Calculated properties

Crystal  Space group  Theory  Remark  Volume per atom [A^3/atom]  expt.
TaWMo  Fmm2  GGA-PBEsol  -  16  -
ordered Si0.5Ge0.5  Imm2  PET-OMat-S (machine-learned potential)  -  22  -
Li3In2  R-3m  r²SCAN  -  19  volume = 19.18 Å³/atom (diffraction)
ε-TiH2  I4/mmm  PET-MAD-S 1.6 (machine-learned potential)  doubtful: it relaxed to a cell whose proportions differ from the given one's by over 8%  7  volume = 7.25 Å³/atom (diffraction)
Si  Ia-3  r²SCAN  -  18  volume = 18.26 Å³/atom (diffraction)
HfO2  Pbca  r²SCAN  -  12  volume = 11.04 Å³/atom (diffraction)
InS  P6_3/mmc  vdW-DF-C09  -  26  InS (Pnnm): volume = 23.29 Å³/atom (diffraction)
B2 CsBr  -  GGA-PBEsol  -  38  -
Al3PAs2  P3m1  PET-OMat-S (machine-learned potential)  -  23  -
wurtzite AlAs  P6_3mc  PET-OMAD-S (machine-learned potential)  -  23  AlAs (F-43m): volume = 22.67 Å³/atom (diffraction)
ZrSn3Se8  P-3m1  PET-OMat-S+D3(BJ) (machine-learned potential)  -  26  -
ordered Sc0.4In0.2Al0.4N  Imm2  GGA-PBEsol  -  10  -